- Bi3Sb3Se5S4, nanosheet: PBE+D3(BJ) (remark: doubtful: it includes the strain energy of another functional's geometry) alloy formation energy referenced to the corresponding BiSbS3 and BiSbSe3 sheets -2.624 meV per atom
- VTaO5 [P21/m], (010) surface plane, 9.3 Å thick layer: r2SCAN+rVV10 E_vac − E_VBM 6.68 eV
- Ga2In3P3As2 [R3m]: HSEsol calculated direct gap E_g,dir 0.821 eV
- SnGeO4 [I-4m2], (100) surface plane, 5.8 Å thick layer: DFT (r2SCAN) E_vac − E_VBM 6.60 eV
- NiCoSi4 [R-3m], (11-20) surface plane, 7.5 Å thick layer: DFT (PBEsol) workfunction 5.04 eV
- fergusonite YNbO4 [C2/c], (010) surface, 16.4 Å film: DFT (PBEsol) E_vac − E_VBM 7.12 eV
- Cu2InAl3 [Fmm2], (110) surface, 6.5 Å film: DFT (PBE) (remark: doubtful) DOS within ~0.2 eV of E_F 0.304 states/eV per atom
- Nb5TaC6 [P-6], neutral missing Nb atom (site 1 of 4), relative to the pure elements, supercell of 36 atoms: r2SCAN+rVV10 (remark: doubtful: it includes the strain energy of another functional's geometry) formation enthalpy 3.03 eV
- MnP-type NiSi, (100) surface plane, 13.0 Å thick layer: revPBE workfunction 4.76 eV [measured: NiSi (Pnma): work function = 4.82 eV]
- CoNiB [Fmmm], (110) surface, 7.2 Å film: DFT (PBE) magnetization M 0.35 μB per atom
- PtSn4-type Sn4Ir, (001) surface plane, 6.3 Å thick layer: rev-vdW-DF2 (remark: doubtful: it includes the strain energy of another functional's geometry) surface formation energy 0.95 J/m²
- alpha-NaS [P-62m]: DFT (PBE) V/N 23.1 Å3/atom [measured: NaS (R-3m): volume = 26.23 Å³/atom (diffraction)]
- MoWO6 [Pmn21], nanosheet, 2 layers thick: DFT-LDA E_vac − E_VBM 8.24 eV
- Mg2CdO3 [Immm], (010) surface, 6.7 Å film: HSE06@PBE E_vac − E_VBM 6.22 eV
- rock-salt ZrN [Fm-3m], Ti substituting for Zr, 1 in 16: DFT (PBEsol) lattice parameter a 4.537 Å, avg. dopant–NN distance (6 neighbors) 2.223 Å, lattice volume change on a per-atom basis -1.150 %
- ZnAl2O4 spinel [Fd-3m]: DFT (PBE) formation energy per atom -2.58 eV/atom [measured: formation enthalpy = -2071.1 kJ/mol (cubic, 298 K)]